crystal, symmetry, system, measured, theory, remark, result
Hg2GeSiAs4, I-4, +2% uniaxial strain along [001], -, DFT (PBEsol), -, lowest zone-centre optic mode frequency (negative when imaginary) 25.65 cm⁻¹
Sc₆As₂PSe₃, C2/m, -, -, BEEF-vdW, -, volume per atom 20.4 Å^3/atom
Ag2CdI4, P-42m, -, -, DFT (PBEsol), without LO-TO splitting, ω_max(Γ) 145 cm⁻¹
Bi3S3O2, I4/mmm, -3% uniaxial strain along [100], "unstrained Bi3S3O2 (I4/mmm): a = 3.967, c = 41.285 Å (diffraction)", r2SCAN+D3(BJ), -, c-axis lattice parameter 42.67 Å; mass density 7.715 g/cm^3; nearest-neighbor distance averaged over all atoms 2.385 Å; shortest O nearest-neighbour distance 2.305 Å; longest O–X distance (X = first-shell neighbor) 2.353 Å; average transverse strain 1.052 %
WNbSi, Pmmn, -, -, mBEEF, doubtful: it includes the strain energy of another functional's geometry, E_f -0.33 eV atom⁻¹
Al₂GeSe, I4̄2d, -, -, r2SCAN meta-GGA, -, conduction-band effective mass 0.35 m_0
BiO2, C2/c, +3% uniaxial strain along [001], unstrained BiO2 (C2/c): optical gap = 2.0 eV (at an unstated temperature), HSE06 hybrid DFT, -, calculated energy band gap 2.21 eV
Si₄SnGe₃, P1, -, -, HSE06 hybrid DFT, -, mass density 4.112 g/cm^3; nearest-neighbor distance averaged over all atoms 2.403 Å; unit-cell parameter a 5.665 Å; b-axis lattice constant 5.665 Å; c-axis lattice parameter 6.916 Å; average distance between Ge and its 4 nearest neighbours 2.469 Å
AuRhCuZn, F4̄3m, -, -, MS2, -, volume per atom 13.7 Å^3/atom
LiScC, F4̄3m, -, -, r2SCAN meta-GGA, -, unit-cell parameter a 5.318 Å; mass density 2.822 g/cm^3; nearest-neighbor distance averaged over all atoms 2.303 Å; shortest Li nearest-neighbour distance 2.303 Å; longest Li–X distance (X = first-shell neighbor) 2.303 Å
Mo₂SSe₂Te, Pm, under biaxial strain of +1% in the (001) plane, -, HSE06+D3, -, lowest zone-centre optic mode frequency (negative when imaginary) 106.6 cm⁻¹
SrScAgSe₃, Cmcm, -, -, SevenNet-0 (machine-learned potential), -, volume per atom 24.3 Å^3/atom
InB₃N₄, P4̄m2, -, -, DD-RSH-CAM, -, calculated energy band gap 3.31 eV
BeHg₂Zn₂Te₅, R3m, -, -, PET-OMat-S (machine-learned potential), -, volume per atom 31.0 Å^3/atom
MoZnSb, I4mm, -, -, TM, -, E_f 0.03 eV atom⁻¹
KLuPo₂, P6₃/mmc, -, -, r2SCAN meta-GGA, -, unit-cell parameter a 4.515 Å; c-axis lattice parameter 16.85 Å; mass density 7.054 g/cm^3; nearest-neighbor distance averaged over all atoms 3.250 Å